DFT results

Task: estimate the HSE06 result for CaZn2N2 [P-3m1].
Answer: calculated E_g (direct) 1.95 eV
Measurements on it find a band gap of 1.98 eV (trigonal, isostructural to CaMg2N2, ceramic, 10 K, photoluminescence).